DFT results

| Formula | Symmetry | System | Theory | Remark | Result | measured |
|---|---|---|---|---|---|---|
| zincblende GaP(110) | F-43m, cubic | 7.7 Å thick film | MS2 | - | conduction band minimum below the vacuum level 4.19 eV | electron affinity = 3.74 eV ((110) face, photoemission ionisation energy less the band gap) |
| CaO | - | (001) film, thickness ~14 Å, Sr replacing the outermost Ca atoms | PBEsol | - | average nearest-neighbour interatomic distance 2.386 Å; geometric thickness (center to center of the outermost atoms) 12.21 Å; substituent–host NN distance in the slab 2.392 Å | - |
| ScAlN2(110) | P4/mmm, tetragonal | 4.3 Å thick film | SCAN | - | theoretical band gap 1.39 eV | - |
| Hf2TiCN2 | P-3m1 | neutral Hf vacancy, 24-atom cell | PBE | - | near-Fermi-level density of states (DOS, window half-width ≈ 0.4 eV) 0.282 states/eV per atom | - |
| PbSiGe2 | R3m, rhombohedral | point defect Al_Si, on 1 of 7 sublattice sites | PBE | - | near-Fermi-level density of states (DOS, window half-width ≈ 0.4 eV) 0.158 states/eV per atom | - |
| Sb4SSeTe4 | Pm, monoclinic | sheet, thickness of 2 layers | HSE06@PBE | doubtful | ionization potential (IP) 5.56 eV | - |
| LiAuSn2(10-10) | P-3m1, trigonal | 7.4 Å thick film | LDA | - | surface energy per unit area 0.72 J/m2 | - |
| Sc3AlInN5 | Imm2, orthorhombic | - | MACE-MPA-0 (machine-learned potential) | - | volume 11.2 Å³/atom | - |
| Hf3CN2 | C2/m, monoclinic | - | PBEsol | - | near-Fermi-level density of states (DOS, window half-width ≈ 0.4 eV) 0.241 states/eV per atom | - |
| HfZrSi2O8 | C2/m | neutral Zr-on-Si antisite, 36-atom cell | PBEsol | - | mean outward displacement of first-shell atoms from the defect site 0.254 Å; maximum host-atom displacement Δr_max 0.466 Å | - |
| Li2ZrTeO6 | R3 | neutral Zr vacancy, 40-atom cell, from the pure elements | PBEsol | doubtful: it includes the strain energy of another functional's geometry | defect formation enthalpy ΔHf 16.39 eV | - |
| SnPtTe4 | P2/m, monoclinic | point defect Ta_Sn, on 1 of 4 sublattice sites | PBE+D3(BJ) | - | near-Fermi-level density of states (DOS, window half-width ≈ 0.4 eV) 0.492 states/eV per atom | - |